Computed values

According to r2SCAN, RbK2OCl [P4/mbm] has a volume of 28 Å^3/atom.
At the LDA level, TiCu$_2$Al [Fm$\bar{3}$m] ((001) in-plane biaxial strain of +0.8%) shows a volume of 13 Å^3/atom. Measurements on unstrained TiCu2Al (Fm-3m) find a volume of 13.66 Å³/atom (diffraction).
At the r²SCAN+rVV10 level, PtTe$_5$ [Cmmm] (P = 3 GPa) shows an average DOS within approximately ±0.2 eV of the Fermi level of 0.327 states/eV per atom.
At the GAM level, Ag$_3$Ga [P$\bar{6}$m2] shows an average DOS within approximately ±0.2 eV of the Fermi level of 0.286 states/eV per atom and an average Fermi velocity of 10.30 10⁵ m/s.
At the HSE06 level, MgCdS$_2$ [P4/mmm] shows a theoretical minimum direct band gap of 2.503 eV.
At the optB88-vdW level, Co2Ni3Cu [P4/mmm] shows an average DOS within approximately ±0.4 eV of the Fermi level of 1.084 states/eV per atom, a spin polarisation near the Fermi level of -60.18 % and a largest local spin magnetic moment μ$_{spin}$ of 1.646 μB.
At the MACE-MPA-0+D3(BJ) (machine-learned potential) level, Tl3BO3 [P63/m] shows a formation energy of -1.5 eV per atom.
According to mBEEF, Pb2Sn2TeSSe2 [Pm] (remark: doubtful: it includes the strain energy of another functional's geometry) has a formation energy of -0.4 eV per atom.